Simulation summary

compound  space group  case  theory  remark  result  experiment
NiTa2O6  P42/mnm  -  MGGAC  -  largest single-site spin moment (m_max) 1.723 μB  ordered moment 1.93 μB (tri-rutile, for Ni, 2 K, neutron powder diffraction)
NiSiO3  R-3  -  r2SCAN meta-GGA  -  largest single-site spin moment (m_max) 1.680 μB  -
HfCrSi2C4  P3m1  constrained to the HfTaSi2C4 lattice  r2SCAN+rVV10  -  largest single-site spin moment (m_max) 2.045 μB  -
SrMnSn  P4/nmm  constrained to the BaMnSn lattice  HSE06 hybrid DFT  -  largest single-site spin moment (m_max) 4.391 μB  -
CsNdO2  R-3m  -  r2SCAN+SOC  -  largest single-site spin moment (m_max) 2.657 μB; maximum on-site orbital magnetic moment (absolute value) 0.567 μB  -
Ca2ZrMnO6  Fm-3m  constrained to the Sr2ZrMnO6 lattice  DFT (PBEsol)  -  largest single-site spin moment (m_max) 2.472 μB  -
MoHgInF6  P312  constrained to the MoZnInF6 lattice  r2SCAN meta-GGA  -  largest single-site spin moment (m_max) 1.960 μB  -
La2MnO4  I4/mmm  -  HSE06 hybrid DFT  not the ground state  largest single-site spin moment (m_max) 4.242 μB  -
CaFeBiHfO6  R3  -  WC  not the ground state  largest single-site spin moment (m_max) 3.956 μB  -
CuV2O6  P-1  uniaxially strained by -0.5% along [001]  SCAN+rVV10  -  largest single-site spin moment (m_max) 0.682 μB  unstrained CuV2O6 (triclinic, P-1): ordered moment 0.7 μB (for Cu, 0 K, powder neutron diffraction with NMR extrapolation)
CrSiTe3  R-3  uniaxially strained by +0.8% along [1-100]  DFT-LDA  -  largest single-site spin moment (m_max) 3.520 μB  unstrained CrSiTe3 (layered rhombohedral, R-3): ordered moment 2.86 μB (single crystal, for Cr, 2 K, dc magnetization)
Cd3HgMn2Te6  P3m1  -  SCAN+rVV10  not the ground state  largest single-site spin moment (m_max) 4.428 μB  -
CaMnS2O8  C2/m  constrained to the CaCoS2O8 lattice  LAK  -  largest single-site spin moment (m_max) 4.590 μB  -
LiFeSn2O6  R3  -  PBEsol+SOC  not the ground state  largest single-site spin moment (m_max) 3.993 μB; maximum on-site orbital magnetic moment (absolute value) 0.018 μB  -
CsKMnF2Cl4  I-4m2  -  r2SCAN+rVV10  -  largest single-site spin moment (m_max) 2.667 μB  -
In2MnMgF6  Fm-3m  -  rev-vdW-DF2  -  largest single-site spin moment (m_max) 4.543 μB  -
YMoO3  Pnma  +2.4% uniaxial strain along [001]  MS-PBEl  not the ground state  largest single-site spin moment (m_max) 2.440 μB  -
RuCd2  P4/mmm  -  PBEsol+SOC  -  largest single-site spin moment (m_max) 0.285 μB; maximum on-site orbital magnetic moment (absolute value) 0.014 μB  -
CoAg2SnSe4  I-4  -  HSE06 hybrid DFT  not the ground state  largest single-site spin moment (m_max) 2.457 μB  -
HfIrCo4  F-43m  -  r2SCAN meta-GGA  -  largest single-site spin moment (m_max) 1.849 μB  -
MoVTe4  P-6m2  uniaxial strain ∥ [1-100]: -4.5%, transverse dimensions constant  optB88-vdW  -  largest single-site spin moment (m_max) 0.885 μB  -
RbVF3  Pm-3m  -  WC  -  largest single-site spin moment (m_max) 2.524 μB  -
CoGa2Se4  I-42m  +1.5% (001) biaxial strain  HISS  -  largest single-site spin moment (m_max) 2.645 μB; E_strained − E_unstrained 2.960 meV per atom; mean biaxial stress (tension positive) 1.303 GPa  -
EuC2  I4/mmm  -  r2SCAN meta-GGA  -  largest single-site spin moment (m_max) 6.631 μB  -
LiSrCuF6  P312  uniaxially strained by +2.25% along [1-100]  HSE06 hybrid DFT  -  largest single-site spin moment (m_max) 1.313 μB; E_strained − E_unstrained 1.210 meV per atom; uniaxial stress (tension positive) 1.295 GPa  -
MoInO4  Cmmm  -  HSE06 hybrid DFT  doubtful: differences from other cells or methods may come from unequal k-meshes, smearings or other settings  largest single-site spin moment (m_max) 0.621 μB  -
double perovskite Ba2HoSbO6  -  -4.5% (001) biaxial strain  PBE0-1/3  not the ground state  largest single-site spin moment (m_max) 3.945 μB  -
Ni2PdO4  Cmmm  -  r2SCAN+rVV10  -  largest single-site spin moment (m_max) 1.618 μB  -
FePO  P21/c  -  mTASK  -  largest single-site spin moment (m_max) 1.291 μB  -
LiRuF6  P312  +1.2% (0001) biaxial strain  HSE06 hybrid DFT  -  largest single-site spin moment (m_max) 1.893 μB; E_strained − E_unstrained 0.620 meV per atom; mean biaxial stress (tension positive) 0.598 GPa  -
GdGa3O6  R3  uniaxially strained by +1.2% along [0001]  DFT (PBEsol)  -  largest single-site spin moment (m_max) 6.832 μB; E_strained − E_unstrained 0.924 meV per atom; uniaxial stress (tension positive) 2.304 GPa  -
EuCuSF  P4/nmm  -  PBEsol+U  -  largest single-site spin moment (m_max) 6.735 μB  -